Q: What does r2SCAN+D3(BJ)-ATM give for Ba2V3O9 in P21 (+2.25% uniaxial strain along [001], other dimensions held)?
A: The magnetic moment is 0.1 μ_B/atom.

Task: estimate the DFT (PBEsol) result for MnZn12 in Im-3 (on the lattice of MnAl12).
Answer: magnetic moment 0.2 μ_B/atom

Task: estimate the DFT (PBEsol) result for TiW4NbC6 in P-6m2.
Answer: magnetic moment 0.0 μ_B/atom

Q: What does mTASK give for TaCrSrBaO6 in F-43m (P = 8 GPa) (remark: not the ground state)?
A: The magnetic moment is 0.3 μ_B/atom.

Q: What does HSE06 hybrid DFT give for Pb3Co2Mn in Cmmm (lattice fixed to that of MnCo2Sn3) (remark: doubtful: it relaxed to a cell whose proportions differ from the given one's by over 8%)?
A: The magnetic moment is 1.2 μ_B/atom.

Q: What does r2SCAN+SOC give for Cu2FePd3 in P4/mmm?
A: The magnetic moment is 0.7 μ_B/atom.

Q: What does PBEsol+U+SOC give for double perovskite barium manganese tungstate (remark: not the ground state)?
A: The magnetic moment is 0.5 μ_B/atom.

Q: What does GAM give for L12-ordered Pt3Co?
A: The magnetic moment is 0.9 μ_B/atom.
Experiment gives it a saturation moment per atom of 0.61 μB.

Task: estimate the r2SCAN meta-GGA result for Fe5Ga in C2/m (+2.4% uniaxial strain along [010]).
Answer: magnetic moment 2.1 μ_B/atom

Q: What does mBEEF give for SnMn2CdO6 in R3 (lattice fixed to that of ZnMn2SnO6)?
A: The magnetic moment is 0.8 μ_B/atom.

Task: estimate the TM result for Cd4Mo in Im-3m.
Answer: magnetic moment 0.4 μ_B/atom

Task: estimate the r2SCAN+rVV10 result for Mg2Co3Ga in R-3m (+2% biaxial strain in the (0001) plane, other dimensions held).
Answer: magnetic moment 0.7 μ_B/atom

Q: What does PBEsol+SOC give for Co3RuY2 in R-3m (lattice fixed to that of Sc2RuCo3)?
A: The magnetic moment is 0.3 μ_B/atom.

Q: What does DFT-LDA give for D022-GaMn3 in I4/mmm (uniaxial [001] strain of +2%)?
A: The magnetic moment is 0.5 μ_B/atom.
Experimentally, unstrained GaMn3 (tetragonal D0_22, I4/mmm) has a saturation moment per atom of 0.25 μB (approximate value).

Task: estimate the HSE06 hybrid DFT result for MnTe (manganese monotelluride) in P42/mnm (remark: not the ground state).
Answer: magnetic moment 2.5 μ_B/atom

Q: What does OFR2 give for Heusler Co2MnGe (uniaxial [111] strain of -0.8%)?
A: The magnetic moment is 1.2 μ_B/atom.
In experiments on unstrained Co2MnGe (Fm-3m), the saturation moment per atom is 1.232 μB.

Task: estimate the r2SCAN meta-GGA result for Pd3Cu3V2 in C222 (remark: not the ground state).
Answer: magnetic moment 0.5 μ_B/atom

Task: estimate the DFT-LDA result for Au10MoCr in C2/m (remark: doubtful).
Answer: magnetic moment 0.3 μ_B/atom

Task: estimate the rMS-RPBEl result for Mn2YGeSi in I4mm.
Answer: magnetic moment 0.9 μ_B/atom

Task: estimate the mTASK result for Mn3HgTe4 in P1.
Answer: magnetic moment 0.0 μ_B/atom

Q: What does r2SCAN+rVV10 give for Al4Co2Mn in R-3m (remark: not the ground state)?
A: The magnetic moment is 0.5 μ_B/atom.

Q: What does HISS give for Cu2Co3Fe in P2/m?
A: The magnetic moment is 1.5 μ_B/atom.

Task: estimate the LDA+U result for Al3GaGd in I4mm.
Answer: magnetic moment 1.4 μ_B/atom

Q: What does HSE06 hybrid DFT give for Sb2CrO2S3 in I4/mmm?
A: The magnetic moment is 0.3 μ_B/atom.

Task: estimate the TM result for Ir4NiCo in P4/mmm.
Answer: magnetic moment 0.2 μ_B/atom

Task: estimate the r2SCAN+rVV10 result for Fe3Sr2O5 in Cmmm (lattice fixed to that of Sr2Cu3O5).
Answer: magnetic moment 1.1 μ_B/atom

Task: estimate the DFT-LDA result for Mn2CaGe2 in Fmmm.
Answer: magnetic moment 1.3 μ_B/atom

Q: What does r2SCAN+rVV10 give for Ni2In-type GaPtMn?
A: The magnetic moment is 1.3 μ_B/atom.
Measurements on it find a saturation moment per atom of 1.1 μB (single crystal, 2 K, SQUID-VSM magnetometry).

Q: What does DFT (PBEsol) give for MnAl2 in P4/mmm (on the lattice of MnGa2)?
A: The magnetic moment is 0.4 μ_B/atom.

Q: What does TASK give for MoBaF6 in R-3m?
A: The magnetic moment is 0.2 μ_B/atom.

Task: estimate the DFT (PBEsol) result for inverse Heusler GaNiFe2 (lattice fixed to that of Fe2NiSi).
Answer: magnetic moment 1.2 μ_B/atom
In experiments on unstrained GaNiFe2 (inverse Heusler, Hg2CuTi type, F-43m), the saturation moment per atom is 1.222 μB (SQUID magnetometry).

Q: What does HSE06 hybrid DFT give for Co2Si (dicobalt silicide) in Fm-3m (lattice fixed to that of Ir2Si)?
A: The magnetic moment is 1.1 μ_B/atom.